With DFT-PBEsol, we obtain for Ti2MoPt [Fm-3m] (remark: without LO-TO splitting) a highest-frequency Γ mode without LO–TO splitting of 268 1/cm.
With DFT-HSE06, we obtain for SrCu4As2 [R-3m] an electronic density of states near the Fermi level (within about 0.2 eV) of 0.114 states/eV per atom.
Calculations on MoSi2-type Ti2Pd with DFT-PBEsol yield a room-temperature resistivity of 14.9 μΩ-cm.
Calculations on PtNi2Pb [I-4m2] with DFT-r2SCAN (remark: without LO-TO splitting) yield a highest-frequency Γ mode without LO–TO splitting of 184 1/cm.
Calculations on BrF3 [Cmc21] with HSE06+D3(BJ) yield a V/N of 16.8 Å^3/atom. In experiments on BrF3 (Cmc21), the volume is 16.07 Å³/atom (diffraction).
Calculations on ordered MgS0.5Te0.5 [I-42d] (at a pressure of 1 GPa) with vdW-DF-C09 yield a V/N of 27.5 Å^3/atom.
With DFT-HSE06, we obtain for A15 Nb3Au (biaxially strained by +1% in the (110) plane) a calculated band gap of 0.00 eV. As measured, unstrained Nb3Au (A15, Pm-3n) has a band gap of 0 eV (a metal, no gap).
With DFT-r2SCAN, we obtain for MoRu2Zn [Fm-3m] (at a pressure of 10 GPa) (remark: without LO-TO splitting) a highest-frequency Γ mode without LO–TO splitting of 251 1/cm.